Computed values

We ran r2SCAN+D3(BJ) on C1 Ge1 (P6_3/mmc) (pressurized to 2 GPa) (remark: without LO-TO splitting) and found that its maximum zone-center phonon frequency (no LO-TO splitting) is 883 cm^-1. When an atomically thin sheet of In1 Te1 is calculated with DFT (r2SCAN) (remark: without LO-TO splitting), the maximum zone-center phonon frequency (no LO-TO splitting) is 204 cm^-1. When Cu2 In1 O4 Sc1 (P-3m1) is calculated with SevenNet-l3i5 (machine-learned potential) (remark: without LO-TO splitting), the maximum zone-center phonon frequency (no LO-TO splitting) is 715 cm^-1. When HfZr3S8 (Pmmm) is calculated with MACE-MPA-0 (machine-learned potential) (remark: without LO-TO splitting), the maximum zone-center phonon frequency (no LO-TO splitting) is 291 cm^-1. When α-WSi2 (ε_[100] = -0.75%, uniaxial) is calculated with optB88-vdW (remark: without LO-TO splitting), the maximum zone-center phonon frequency (no LO-TO splitting) is 423 cm^-1. In the lab, WSi2 (I4/mmm) shows a highest zone-centre phonon of 450 cm⁻¹ (film, Raman scattering). When Ag1 Cl2 Li1 (R-3m) is calculated with SevenNet-l3i5 (machine-learned potential) (remark: without LO-TO splitting), the maximum zone-center phonon frequency (no LO-TO splitting) is 253 cm^-1. We ran r2SCAN+rVV10 on SnCd3Se2Te2 (Pm) (remark: without LO-TO splitting) and found that its maximum zone-center phonon frequency (no LO-TO splitting) is 152 cm^-1. When 1T-TiSe2 (-1% isotropic strain within the (0001) plane) is calculated with DFT (LDA) (remark: without LO-TO splitting), the maximum zone-center phonon frequency (no LO-TO splitting) is 313 cm^-1. When In2GaNSb2 (Imm2) is calculated with PET-OMat-S (machine-learned potential) (remark: doubtful: it relaxed to a cell whose proportions differ from the given one's by over 8%; without LO-TO splitting), the maximum zone-center phonon frequency (no LO-TO splitting) is 500 cm^-1. We ran PET-MAD-S 1.6 (machine-learned potential) on wurtzite GaN (P63mc) (remark: without LO-TO splitting) and found that its maximum zone-center phonon frequency (no LO-TO splitting) is 682 cm^-1. In the lab, it shows a highest zone-centre phonon of 692 cm⁻¹ (300 K, inelastic x-ray scattering). When cassiterite (SnO2) (ε_[001] = +1.5%, uniaxial) is calculated with DFT (PBE) (remark: without LO-TO splitting), the maximum zone-center phonon frequency (no LO-TO splitting) is 718 cm^-1. Experimentally, unstrained SnO2 (rutile, P42/mnm) has a highest zone-centre phonon of 782 cm⁻¹ (single crystal, B2g, Raman active). When TiRuO3 (R3c) is calculated with MACE-MPA-0 (machine-learned potential) (remark: without LO-TO splitting), the maximum zone-center phonon frequency (no LO-TO splitting) is 537 cm^-1. We ran DFT (PBE) on cubic BaSnO3 (Pm-3m) (remark: without LO-TO splitting) and found that its maximum zone-center phonon frequency (no LO-TO splitting) is 552 cm^-1. In experiments on it, the highest zone-centre phonon is 723 cm⁻¹ (cubic perovskite, single crystal, LO3 mode, flux-grown, far-IR spectroscopy). We ran PET-MAD-S 1.6 (machine-learned potential) on ordered CdS0.2Se0.4Te0.4 (Imm2) (remark: without LO-TO splitting) and found that its maximum zone-center phonon frequency (no LO-TO splitting) is 204 cm^-1. We ran EAM (force field) on Ni5 Pd2 (Immm) (remark: without LO-TO splitting) and found that its maximum zone-center phonon frequency (no LO-TO splitting) is 279 cm^-1. When zincblende ZnS (F-43m) (under +4.5% shear between [110] and [001]) is calculated with DFT (PBEsol) (remark: without LO-TO splitting), the maximum zone-center phonon frequency (no LO-TO splitting) is 283 cm^-1. Experiment gives unstrained ZnS (F-43m) a highest zone-centre phonon of 276.9 cm⁻¹ (inelastic neutron scattering at room temperature). When Ge2SSe (R-3m) is calculated with DFT (LDA) (remark: without LO-TO splitting), the maximum zone-center phonon frequency (no LO-TO splitting) is 203 cm^-1. When ordered Sn0.25Ge0.5Si0.25O2 (P3) is calculated with MACE-MPA-0 (machine-learned potential) (remark: without LO-TO splitting), the maximum zone-center phonon frequency (no LO-TO splitting) is 1064 cm^-1. When Na2MgHg (P63/mmc) is calculated with vdW-DF-cx (remark: without LO-TO splitting), the maximum zone-center phonon frequency (no LO-TO splitting) is 240 cm^-1. When B2 AuZn (Pm-3m) (pressurized to 8 GPa) is calculated with DFT (PBE) (remark: without LO-TO splitting), the maximum zone-center phonon frequency (no LO-TO splitting) is 156 cm^-1. When Mg4SnSiO8 (C2/m) is calculated with MACE-MPA-0 (machine-learned potential) (remark: without LO-TO splitting), the maximum zone-center phonon frequency (no LO-TO splitting) is 660 cm^-1. When PbTiO2S (P4/mmm) is calculated with DFT (PBE) (remark: without LO-TO splitting), the maximum zone-center phonon frequency (no LO-TO splitting) is 375 cm^-1. We ran PET-OMAD-S (machine-learned potential) on Ca3Zn4P4 (Immm) (remark: without LO-TO splitting) and found that its maximum zone-center phonon frequency (no LO-TO splitting) is 320 cm^-1. We ran PET-OMAD-S (machine-learned potential) on C1 Ge4 Pb4 Sn1 (R3m) (remark: without LO-TO splitting) and found that its maximum zone-center phonon frequency (no LO-TO splitting) is 439 cm^-1. When ordered In0.5Al0.5Sb (P3m1) is calculated with DFT (PBE) (remark: without LO-TO splitting), the maximum zone-center phonon frequency (no LO-TO splitting) is 296 cm^-1. When Zr5AlSiC3 (R3m) is calculated with SevenNet-l3i5 (machine-learned potential) (remark: without LO-TO splitting), the maximum zone-center phonon frequency (no LO-TO splitting) is 596 cm^-1. We ran optB88-vdW on 1T-HfS2 (P-3m1) (remark: without LO-TO splitting) and found that its maximum zone-center phonon frequency (no LO-TO splitting) is 327 cm^-1. Measurements on it find a highest zone-centre phonon of 338 cm⁻¹ (Raman at room temperature). When tetragonal BiOI (P4/nmm) is calculated with PBE+D3(BJ) (remark: without LO-TO splitting), the maximum zone-center phonon frequency (no LO-TO splitting) is 429 cm^-1. We ran DFT (r2SCAN) on Al2 La1 O6 Y1 (R32) (+3.6% strain along the [11-20] axis, no transverse cell relaxation) (remark: without LO-TO splitting) and found that its maximum zone-center phonon frequency (no LO-TO splitting) is 729 cm^-1. We ran DFT (r2SCAN) on C15 ThRu2 (+2% isotropic strain within the (001) plane) (remark: without LO-TO splitting) and found that its maximum zone-center phonon frequency (no LO-TO splitting) is 237 cm^-1. When a sheet of MoS2 (+1.5% uniaxial strain in its plane, at right angles to a shortest lattice vector, other dimensions held) is calculated with DFT (PBE) (remark: without LO-TO splitting), the maximum zone-center phonon frequency (no LO-TO splitting) is 455 cm^-1. We ran rVV10 on SnTiS2Se2 (P3m1) (remark: without LO-TO splitting) and found that its maximum zone-center phonon frequency (no LO-TO splitting) is 319 cm^-1.